{"formula": "LaLuNb2O8", "sg": "I-4, #82", "xc": "AM05", "calculated band gap [eV]": 3.8}
{"formula": "Pb2Sb2Te5", "sg": "Cm, #8", "xc": "PBEsol", "density [g/cm³]": 7.114, "mean distance to the nearest neighbour [Å]": 2.997, "lattice constant a [Å]": 13.87, "lattice constant b [Å]": 6.236, "lattice constant c [Å]": 9.796, "β of the conventional cell [°]": 134.4}
{"formula": "PdSe", "sg": "P6_3/mmc, #194", "xc": "SevenNet-l3i5 (machine-learned potential)", "volume [Å³/atom]": 19, "expt.": "PdSe (P42/mbc): volume 19.50 Å³/atom (153 K, diffraction)"}
{"formula": "WCoPtNi", "sg": "Pmmm, #47", "xc": "rev-vdW-DF2", "density of states within about 0.2 eV of the Fermi level [states/eV per atom]": 1.315}
{"formula": "CoCu2Al3", "sg": "P4/mmm, #123", "xc": "PW91", "density of states within about 0.2 eV of the Fermi level [states/eV per atom]": 0.313, "spin polarisation near the Fermi level [%]": -16.62, "largest spin moment on one atom [μB]": 0.517}
{"formula": "Eu2SnTiO6", "sg": "P4/mmm", "xc": "PBEsol", "density [g/cm³]": 7.502, "mean distance to the nearest neighbour [Å]": 2.112, "lattice constant a [Å]": 3.978, "lattice constant c [Å]": 7.925, "mean distance from the Sn site to its 6 nearest neighbours [Å]": 2.006}
{"formula": "NbWS3Te", "sg": "P3m1, #156", "xc": "LDA", "formation energy [eV/atom]": -0.9}
{"formula": "ordered In0.5Ga0.25Al0.25P", "sg": "P-4m2, #115", "case": "lattice fixed to that of In2GaAlAs4", "xc": "HSE06", "calculated band gap [eV]": 1.1, "expt.": "unstrained In0.5Ga0.25Al0.25P (alloy, F-43m): band gap 2.25 eV (disordered alloy, at direct-indirect crossover composition)"}
{"formula": "MgZn5O6", "sg": "R3", "xc": "optB88-vdW", "hole mass (harmonic mean over directions) [m_e]": 0.604}
{"formula": "WVO4", "sg": "Cmmm, #65", "case": "AFM, alternating (001) planes", "xc": "PBE", "volume [Å³/atom]": 11}
{"formula": "ordered Ba0.5Ca0.5TiO3", "sg": "P4/mmm, #123", "case": "+1.5% equibiaxial strain in (001)", "xc": "GLLB-SC", "electron effective mass [m_e]": 0.76}
{"formula": "FeNi", "sg": "P4/mmm, #123", "case": "lattice fixed to that of FePd", "xc": "PBEsol", "density of states within about 0.2 eV of the Fermi level [states/eV per atom]": 0.826, "mean Fermi velocity [10⁵ m/s]": 4.078, "spin polarisation near the Fermi level [%]": -58.45, "largest spin moment on one atom [μB]": 2.834, "expt.": "unstrained Fe0.5Ni0.5 (alloy, Fm-3m): ordered moment 2.6 μB (for Fe, neutron diffraction and magnetometry)"}
{"formula": "NiSi", "sg": "Pmmn, #59", "case": "-1.5% axial strain in the [100] direction", "xc": "r2SCAN", "density of states within about 0.2 eV of the Fermi level [states/eV per atom]": 0.251, "mean Fermi velocity [10⁵ m/s]": 6.100, "energy relative to the unstrained cell [meV/atom]": 0.801, "uniaxial stress, positive in tension [GPa]": -1.310}
{"formula": "ordered Cs0.5Li0.5NbO3", "sg": "P4/mmm, #123", "xc": "PBEsol", "bulk modulus [GPa]": 186}
{"formula": "InGaZnO4", "sg": "R3m, #160", "case": "+1.5% equibiaxial strain in (0001)", "xc": "PBE+D3(BJ)", "electron effective mass [m_e]": 0.17, "expt.": "unstrained InGaZnO4 (amorphous): electron mass 0.34 m_e"}
{"formula": "BiSbTe3", "case": "sheet", "xc": "LDA", "electron affinity [eV]": 4.4}
{"formula": "SiC", "sg": "Cm, #8", "xc": "PET-OMat-S (machine-learned potential)", "volume [Å³/atom]": 11, "expt.": "SiC (24-layer polytype, R3m): volume 10.37 Å³/atom (diffraction)"}
{"formula": "VHfCN", "sg": "P4/mmm, #123", "case": "lattice fixed to that of TiHfCN", "xc": "PBEsol", "remark": "doubtful", "largest spin moment on one atom [μB]": 0.037}
{"formula": "ZrN", "sg": "P6_3/mmc, #194", "xc": "PBEsol", "volume [Å³/atom]": 12, "expt.": "ZrN (Fm-3m): volume 11.99 Å³/atom (diffraction)"}
{"formula": "Ga3AlN4", "sg": "P3m1", "xc": "HSEsol", "calculated smallest direct gap [eV]": 3.572, "expt.": "Ga3AlN4 (alloy, P63mc): band gap 3.95 eV (film, 106 nm, 300 K, spectroscopic ellipsometry)"}
{"formula": "RuFeTe2Se2", "sg": "P2/m, #10", "case": "+0.5% equibiaxial strain in (100)", "xc": "r2SCAN", "remark": "doubtful", "lowest optical phonon at the zone centre (negative if imaginary) [cm⁻¹]": 113.7}
{"formula": "ordered InSb0.75As0.25", "sg": "P-43m, #215", "xc": "PET-MAD-S 1.6 (machine-learned potential)", "volume [Å³/atom]": 33}
{"formula": "Cr4AlSnC2", "sg": "P-6m2, #187", "case": "-2.4% equibiaxial strain in (0001)", "xc": "PBEsol", "lattice constant a [Å]": 2.851, "lattice constant c [Å]": 12.78, "density [g/cm³]": 6.970, "mean distance to the nearest neighbour [Å]": 2.137, "shortest distance from C to its first shell of neighbours [Å]": 1.943, "longest distance from C to its first shell of neighbours [Å]": 1.950}
{"formula": "NbGe2", "sg": "Cmcm, #63", "xc": "PET-OMAD-S (machine-learned potential)", "volume [Å³/atom]": 16}
{"formula": "RbScCuN2", "sg": "P-4m2, #115", "xc": "SevenNet-0 (machine-learned potential)", "lowest optical phonon at the zone centre (negative if imaginary) [cm⁻¹]": -50.04}
{"formula": "Bi2FeAlO6", "sg": "R3, #146", "xc": "PBE+U", "remark": "not the ground state", "magnetic moment [μB/atom]": 0.5}
{"formula": "HfNbN2", "sg": "Cm, #8", "case": "+2% equibiaxial strain in (001)", "xc": "PBEsol", "density of states within about 0.4 eV of the Fermi level [states/eV per atom]": 0.356, "energy relative to the unstrained cell [meV/atom]": 16.38, "mean in-plane stress, positive in tension [GPa]": 11.78}
{"formula": "TaNb5N6", "sg": "R32, #155", "case": "at 3 GPa", "xc": "PBE", "density of states within about 0.4 eV of the Fermi level [states/eV per atom]": 0.116}
{"formula": "Na2CaZnF6", "sg": "P4/mmm, #123", "xc": "LDA", "calculated band gap [eV]": 3.8}
{"formula": "Sc2AlN3", "sg": "Immm", "case": "-1.5% biaxial strain in the (001) plane", "xc": "PBEsol", "lowest optical phonon at the zone centre (negative if imaginary) [cm⁻¹]": 200.7}
{"formula": "ScGaAl2N4", "sg": "Pm", "case": "+3% biaxial strain in the (010) plane", "xc": "PBE", "remark": "doubtful", "hole mass (harmonic mean over directions) [m_e]": 1.319}
{"formula": "orthorhombic tridymite (SiO2)", "sg": "C2221", "case": "-2.4% biaxial strain in the (001) plane", "xc": "HSE06@PBE", "calculated band gap [eV]": 7.4, "expt.": "unstrained SiO2 (amorphous, fused silica): band gap 8.9 eV"}